Simulation summary

PBEsol gives a neutral missing zinc atom (v_Zn) in trigonal CdZnTe2 in P3m1 (simulation box of 36 atoms) a calculated largest energy gap near the Fermi level of 0.857 eV and a calculated energy separation between the highest filled and lowest empty states of 0.000 eV.
PBEsol+U predicts that rhombohedral Bi2FeAlO6 in R3 (remark: not the ground state) has a calculated largest energy gap near the Fermi level of 1.938 eV and a calculated energy separation between the highest filled and lowest empty states of 1.938 eV.
PBE0@PBE predicts that a neutral missing oxygen atom (v_O) in tetragonal SiO2 in I4/mcm (simulation box of 24 atoms) has a calculated largest energy gap near the Fermi level of 5.910 eV and a calculated energy separation between the highest filled and lowest empty states of 5.910 eV. When undoped SiO2 (phase not stated) is measured, the band gap is 9.0 eV (indirect).
HSE06 gives trigonal Mo2SSe3 in P3m1 a calculated largest energy gap near the Fermi level of 1.181 eV and a calculated energy separation between the highest filled and lowest empty states of 1.181 eV.
PBEsol predicts that substitutional silicon on the antimony site (Si_Sb) in cubic LiZnSb in F-43m (substitution level 1/8) has a calculated largest energy gap near the Fermi level of 0.549 eV and a calculated energy separation between the highest filled and lowest empty states of 0.000 eV.
RPBE predicts that tetragonal SrCu2O2 in I41/amd has a calculated largest energy gap near the Fermi level of 1.616 eV and a calculated energy separation between the highest filled and lowest empty states of 1.616 eV. Measurements on SrCu2O2 (I41/amd) find a band gap of 3.3 eV.
r2SCAN+rVV10 gives W4S7Se in Cm a calculated largest energy gap near the Fermi level of 0.960 eV and a calculated energy separation between the highest filled and lowest empty states of 0.960 eV.
TPSS gives trigonal W2Se3Te in P3m1 a calculated largest energy gap near the Fermi level of 0.843 eV and a calculated energy separation between the highest filled and lowest empty states of 0.843 eV.
HSE06@PBE gives a neutral missing selenium atom (v_Se) (next to 3 In) in hexagonal InGaSe2 in P-6m2 (simulation box of 32 atoms) a calculated largest energy gap near the Fermi level of 0.782 eV and a calculated energy separation between the highest filled and lowest empty states of 0.782 eV.
PBE+D3(BJ) gives tetragonal MgIn2S4 in I41/amd a calculated largest energy gap near the Fermi level of 1.774 eV and a calculated energy separation between the highest filled and lowest empty states of 1.774 eV.
HSE06@PBE predicts that a neutral oxygen self-interstitial (O_i) in monoclinic InAu7O4 in C2/m (simulation box of 36 atoms) has a calculated largest energy gap near the Fermi level of 0.850 eV and a calculated energy separation between the highest filled and lowest empty states of 0.850 eV.
PBE predicts that monoclinic TiO2 in C2 has a calculated largest energy gap near the Fermi level of 3.508 eV and a calculated energy separation between the highest filled and lowest empty states of 3.508 eV. Experiment gives TiO2 (anatase, I41/amd) a band gap of 3.2 eV.
HSE06 gives a neutral gallium-on-selenium antisite (Ga_Se) in a sheet of GaSe (simulation box of 32 atoms) (remark: doubtful) a calculated largest energy gap near the Fermi level of 0.968 eV.
r2SCAN+D3(BJ) gives the neutral hydrogen interstitial (H_i) in orthorhombic RbThCuS3 in Cmcm (simulation box of 36 atoms) a calculated largest energy gap near the Fermi level of 1.294 eV and a calculated energy separation between the highest filled and lowest empty states of 0.912 eV.
PBE predicts that Zn substituting for Ga in Li2GaAlO4 in C2/m (1 in 4) has a calculated largest energy gap near the Fermi level of 4.442 eV and a calculated energy separation between the highest filled and lowest empty states of 0.000 eV.
HSE06@PBE gives trigonal Na2PdC2 in P-3m1 a calculated largest energy gap near the Fermi level of 1.572 eV and a calculated energy separation between the highest filled and lowest empty states of 1.572 eV. As measured, it has a smallest direct gap of 2.09 eV (powder, diffuse reflectance).
PBE0 predicts that substitutional nitrogen on the oxygen site (N_O) in ReO3-type WO3 (substitution level 1/24) has a calculated largest energy gap near the Fermi level of 0.935 eV, a calculated energy separation between the highest filled and lowest empty states of 0.000 eV, a net μ_spin per cell of 1 μB and a maximum spin magnetic moment on a single atom of 0.605 μB. Experimentally, undoped WO3 (phase not stated) has a band gap of 2.8 eV (indirect, approximate).
vdW-DF2 predicts that substitutional indium on the silicon site (In_Si) in tetragonal PbSiC2 in P-4m2 (substitution level 1/8) has a calculated largest energy gap near the Fermi level of 1.130 eV and a calculated energy separation between the highest filled and lowest empty states of 0.000 eV.
PBE gives substitutional strontium on the sodium site (Sr_Na) (11-fold site) in hexagonal Na3Sb in P63/mmc (substitution level 1/18) a calculated largest energy gap near the Fermi level of 0.396 eV and a calculated energy separation between the highest filled and lowest empty states of 0.000 eV. In the lab, undoped Na3Sb (α, P63/mmc) shows a band gap of 1.1 eV.
PBE+D3(BJ) gives substitutional gallium on the tin site (Ga_Sn) in 2H-SnS2 (16.7% Ga doping, +1.6% biaxial strain in the (0001) plane) a calculated largest energy gap near the Fermi level of 0.663 eV and a calculated energy separation between the highest filled and lowest empty states of 0.000 eV. In the lab, SnS2 (P-3m1) shows a band gap of 2.28 eV (single crystal, p-type, halogen-free vapor transport, 5% excess sulfur).
HSE06 gives a neutral tellurium-on-zinc antisite (Te_Zn) (site 2 of 5) in monoclinic CdZn5Se5Te in Cm (simulation box of 36 atoms) a calculated largest energy gap near the Fermi level of 1.210 eV and a calculated energy separation between the highest filled and lowest empty states of 1.210 eV.
PBEsol predicts that substitutional silicon on the nitrogen site (Si_N) in hexagonal H4NF in P63mc (substitution level 1/6) has a calculated largest energy gap near the Fermi level of 4.847 eV and a calculated energy separation between the highest filled and lowest empty states of 0.000 eV.
rVV10 gives triclinic Tl6SeI5 in P1 (middle pair) a calculated largest energy gap near the Fermi level of 1.238 eV and a calculated energy separation between the highest filled and lowest empty states of 0.000 eV.
PBE gives a two-dimensional structure of InGaTe2 a calculated largest energy gap near the Fermi level of 1.543 eV and a calculated energy separation between the highest filled and lowest empty states of 1.543 eV.
r2SCAN+rVV10 gives substitutional vanadium on the molybdenum site in trigonal WMoSe4 in P-3m1 (substitution level 1/6) a calculated largest energy gap near the Fermi level of 0.522 eV and a calculated energy separation between the highest filled and lowest empty states of 0.000 eV. In the lab, Mo0.5W0.5Se2 (monolayer, P63/mmc) shows an optical gap of 1.65 eV (monolayer, 12 K, photoluminescence).
AM05 gives monoclinic Si5GeN8 in Pm a calculated largest energy gap near the Fermi level of 3.831 eV and a calculated energy separation between the highest filled and lowest empty states of 3.831 eV.
PBEsol predicts that a neutral Zn vacancy (site 2 of 3) in MgZn5Se6 in Pmm2 (24-atom cell) has a calculated largest energy gap near the Fermi level of 1.315 eV and a calculated energy separation between the highest filled and lowest empty states of 0.000 eV.
rev-vdW-DF2 predicts that substitutional chlorine on the selenium site (Cl_Se) (next to 3 Sc) in trigonal ScGe2SbSe5 in P3m1 (5% Cl doping) has a calculated largest energy gap near the Fermi level of 0.620 eV and a calculated energy separation between the highest filled and lowest empty states of 0.000 eV.
HSE06 gives a neutral Pt vacancy (next to 4 Ge and 4 Ti) in Ti2Pt2SiGe in P-4m2 (24-atom cell) a calculated largest energy gap near the Fermi level of 0.310 eV and a calculated energy separation between the highest filled and lowest empty states of 0.310 eV.
PBEsol predicts that tetragonal Al4PSbAs2 in I-4 has a calculated largest energy gap near the Fermi level of 0.963 eV and a calculated energy separation between the highest filled and lowest empty states of 0.963 eV.
PBEsol predicts that Ge substituting for Al (site 1 of 2) in ZnAl2Se4 in I-4 (1 in 10) has a calculated largest energy gap near the Fermi level of 1.184 eV and a calculated energy separation between the highest filled and lowest empty states of 0.034 eV. In the lab, undoped ZnAl2Se4 (I-4) shows a band gap of 3.52 eV (13 K, optical energy gap).
r2SCANh gives rhombohedral GeSb2Te4 in R3m a calculated largest energy gap near the Fermi level of 0.604 eV and a calculated energy separation between the highest filled and lowest empty states of 0.604 eV.